{"formula": "boron monoselenide", "sg": "Fm-3m, No. 225", "xc": "vdW-DF3-opt2", "calculated band gap [eV]": 0.00}
{"formula": "Al2PSb", "sg": "R3m", "case": "at 1 GPa", "xc": "B1WC", "calculated smallest direct gap [eV]": 1.402}
{"formula": "CsK₂RbS₂", "sg": "P4mm, No. 99", "xc": "DD-r²SCANH", "calculated band gap [eV]": 4.47}
{"formula": "Ga₅P₃Sb₂", "sg": "R3m, No. 160", "xc": "PBEsol0", "calculated smallest direct gap [eV]": 0.931}
{"formula": "iron(III) niobate", "sg": "Cmmm, No. 65", "xc": "r²SCAN+SOC", "remark": "not the ground state", "largest spin moment on one atom [μB]": 4.135, "largest orbital moment on one atom, in size [μB]": 0.013}
{"formula": "AlNTi₂", "sg": "R3m, No. 160", "xc": "PET-OMat-S (machine-learned potential)", "formation energy [eV/atom]": -1.18}
{"formula": "AgAuCs₂S₄Ti", "sg": "C222, No. 21", "xc": "rVV10", "mean electron effective mass [m_e]": 0.72}
{"formula": "AsAuCu₂Te₄", "sg": "I-42m, No. 121", "xc": "PBEsol", "formation energy [eV/atom]": 0.03}
{"formula": "WZr₃", "sg": "Immm, No. 71", "xc": "PBEsol", "volume [Å³/atom]": 20.3}
{"formula": "Cu₃In₂Sc₂", "sg": "R-3m, No. 166", "xc": "optB88-vdW", "remark": "doubtful: it includes the strain energy of another functional's geometry", "formation energy [eV/atom]": -0.19}
{"formula": "AgAl₆Ba", "sg": "P4/mmm, No. 123", "xc": "r2SCAN", "phonon-limited resistivity at 300 K [μΩ cm]": 20.1}
{"formula": "indium disilicate", "sg": "Fd-3m, No. 227", "xc": "HSE06", "volume [Å³/atom]": 9.5, "measured": "In2Si2O7 (C2/m): volume 11.89 Å³/atom (300 K, diffraction)"}
{"formula": "Cl₄FeLi", "sg": "Cmmm, No. 65", "xc": "PBE0", "remark": "doubtful: the result may have an error that comes from the set-up or the analysis", "largest spin moment on one atom [μB]": 4.178}
{"formula": "Ir2ZnGa", "sg": "P4/mmm", "xc": "PBEsol", "remark": "doubtful", "mean Fermi velocity [10⁵ m/s]": 10.00}
{"formula": "MoNi", "sg": "Pmma", "xc": "RPA@r²SCAN", "remark": "doubtful: it includes the strain energy of another functional's geometry", "formation energy [eV/atom]": 0.02}
{"formula": "Sc2RuNi", "sg": "P4/mmm", "xc": "vdW-DF3-opt1", "volume [Å³/atom]": 15.6}
{"formula": "SnFe2I6", "sg": "C2/m", "xc": "B3LYP", "calculated band gap [eV]": 1.87}
{"formula": "Ca2Au2SeTeF2", "sg": "P4mm", "case": "on the lattice of Ca2Ag2SeTeF2", "xc": "r2SCAN", "remark": "doubtful", "mean electronic relative permittivity": 7.373, "long-wavelength refractive index (mean over directions)": 2.715}
{"formula": "AsCdK", "sg": "P4/nmm, No. 129", "xc": "HSE06", "calculated smallest direct gap [eV]": 0.895}
{"formula": "MgBeCd4Se2Te4", "sg": "C2", "case": "+2% uniaxial strain along [010], other dimensions held", "xc": "HSE06", "calculated smallest direct gap [eV]": 1.679}
{"formula": "GeHf₂Nb₂Si", "sg": "P4mm, No. 99", "xc": "HSE06", "remark": "without LO-TO splitting", "highest zone-center phonon frequency [cm-1]": 380}
{"formula": "LaSi₂Zn₂", "sg": "P4/mmm, No. 123", "xc": "SCAN+rVV10", "density of states within about 0.2 eV of the Fermi level [states/eV per atom]": 0.295}
{"formula": "CsNaCdSe2", "sg": "I-4m2", "xc": "r2SCAN", "mean lattice thermal conductivity at 300 K [W/(m K)]": 0.955, "lattice thermal conductivity across the c axis at 300 K [W/(m K)]": 1.152, "lattice thermal conductivity along the c axis at 300 K [W/(m K)]": 0.559, "mean lattice thermal conductivity at 300 K with a single isotope of each element [W/(m K)]": 0.960}
{"formula": "PbRaSe₂", "sg": "R-3m, No. 166", "xc": "r²SCAN+SOC", "mean electron effective mass [m_e]": 0.23}
{"formula": "GaRh₂Zr", "sg": "I4/mmm, No. 139", "xc": "LAK", "density of states within about 0.2 eV of the Fermi level [states/eV per atom]": 0.273, "mean Fermi velocity [10⁵ m/s]": 6.884}
{"formula": "GaRh₃", "sg": "Pm-3m, No. 221", "xc": "PBEsol", "phonon-limited resistivity at 300 K [μΩ cm]": 28.6}
{"formula": "AuCa₂CuN", "sg": "P4/mmm, No. 123", "xc": "SevenNet-l3i5 (machine-learned potential)", "bulk modulus [GPa]": 59}
{"formula": "AlAu₄InSc₆", "sg": "I4/mmm, No. 139", "xc": "PET-OMat-S (machine-learned potential)", "bulk modulus [GPa]": 88}
{"formula": "As₂In₆N₃P", "sg": "P31m, No. 157", "xc": "PBEsol", "elastic Debye temperature [K]": 253.3}
{"formula": "Al₃Ca₂Cu", "sg": "R-3m, No. 166", "xc": "r2SCAN", "density [g/cm³]": 3.115, "mean distance to the nearest neighbour [Å]": 2.908, "lattice constant a [Å]": 5.563, "lattice constant c [Å]": 13.40, "mean distance from the Cu site to its 6 nearest neighbours [Å]": 2.751}
{"formula": "Cs₃S₂Se₂Ta", "sg": "Fmm2, No. 42", "case": "+2% biaxial strain in the (001) plane", "xc": "r2SCAN", "remark": "without LO-TO splitting", "highest zone-center phonon frequency [cm-1]": 430}
{"formula": "CaZnOS", "sg": "P63mc", "xc": "PBEsol+D3", "formation energy [eV/atom]": -2.05}